DFT results

## CoGe2 [Cmce], +1% biaxial strain in the (001) plane
DFT-PBEsol results
volume per atom: 14 Å³ per atom

## LaO$_{2}$STi [P4/mmm], pressure: 2 GPa
PET-OMat-S (machine-learned potential) results
volume per atom: 15 Å³ per atom

## AuZr2 [I4/mmm]
DFT (LDA) results
volume per atom: 20 Å³ per atom
measured: volume = 20.52 Å³/atom (diffraction)

## AlB$_{5}$N$_{6}$ [P3m1]
MACE-MPA-0 (machine-learned potential) results
volume per atom: 7 Å³ per atom

## LiNaO$_{2}$Zn [I4mm], pressure: 7.5 GPa
PET-OMAD-S (machine-learned potential) results
volume per atom: 11 Å³ per atom

## SnTe$_{4}$V [P3m1], collinear AFM, moments changing sign from one (10$\bar{1}$0) plane to the next
PBE+D3(BJ) results
volume per atom: 28 Å³ per atom

## WMoN2 [P3m1], +0.5% uniaxial strain along [11-20]
DFT-PBE results
volume per atom: 12 Å³ per atom

## ordered W$_{0.25}$Mo$_{0.75}$N [C2/m], under uniaxial strain of +3% in the [010] direction
DFT-r2SCAN results
volume per atom: 10 Å³ per atom